First-principles data

| Compound | Space group | Case | measured | Functional | Remark | Result |
|---|---|---|---|---|---|---|
| PbMoF6 | Fm-3m, cubic | - | - | OFR2 | - | density of states within about 0.2 eV of the Fermi level 1.007 states/eV per atom; spin polarisation near the Fermi level 100 %; largest spin moment on one atom 1.702 μB |
| TiCoPtAl | P4222, tetragonal | - | - | DFT (PBEsol) | without LO-TO splitting | top optical phonon 389 cm⁻¹ |
| C2H8ClNOGe | P-1, triclinic | external pressure of 4.5 GPa | - | rVV10 | - | volume 9 Å³ per atom |
| Hf3SnC4 | Pm | - | - | TM | - | density of states within about 0.2 eV of the Fermi level 0.388 states/eV per atom |
| ordered CuZn0.5Cd0.5GaS3 | P1, triclinic | +2.4% biaxial strain parallel to (001) | - | HSE06 hybrid DFT | - | longest distance from Cd to its first shell of neighbours 2.632 Å; strain normal to the (001) plane -1.485 % |
| NbCoNiAl | F-43m, cubic | - | - | PBEsol+SOC | - | density of states within about 0.4 eV of the Fermi level 0.947 states/eV per atom; largest orbital moment on one atom, in size 0.018 μB |
| C6H14N2 | P21/c, monoclinic | +0.75% biaxial strain parallel to (001) | - | DD-PBE0 | - | calculated smallest direct gap 7.914 eV |
| SnSeHBr | R3m, rhombohedral | - | - | DFT-LDA | - | lowest optical phonon at the zone centre (negative if imaginary) 32.22 cm⁻¹ |
| Nb2Rh2GaBi | I-42d, tetragonal | - | - | DFT (PBEsol) | - | lowest optical phonon at the zone centre (negative if imaginary) 83.49 cm⁻¹ |
| V2MoFe | Fm-3m, cubic | - | - | OFR2 | - | density of states within about 0.2 eV of the Fermi level 0.455 states/eV per atom |
| ordered SnSi0.5Ge2.5C | Cm, monoclinic | +2% biaxial strain parallel to (001) | - | DFT (PBEsol) | - | density of states within about 0.2 eV of the Fermi level 0.074 states/eV per atom; energy relative to the unstrained cell 6.715 meV/atom; mean in-plane stress, positive in tension 2.884 GPa |
| C2H6Hg | P21/c, monoclinic | external pressure of 1 GPa | - | HSE06+D3 | - | mean electron mass 0.92 electron masses |
| ε-iron monosilicide | - | -3% biaxial strain parallel to (110) | - | r2SCAN meta-GGA | - | onset of strong absorption (10 per μm) 0.809 eV; reflectance at 589 nm 48.27 %; refractive index at 589 nm 4.329; extinction coefficient at 589 nm 2.253; refractive index at 193 nm 2.958; extinction coefficient at 193 nm 2.144 |
| ordered Ta0.5Nb0.5NiSi | Pmn21, orthorhombic | external pressure of 16 GPa | - | r2SCAN meta-GGA | - | volume 13 Å³ per atom |
| C4H6O2S2 | P-1, triclinic | - | volume 10.92 Å³/atom (153 K, diffraction) | r2SCAN+D3(BJ) | - | volume 10 Å³ per atom |
| Ti12Cu3Ni | I4/mmm, tetragonal | - | - | r2SCAN meta-GGA | - | energy of formation -0.1 eV per atom |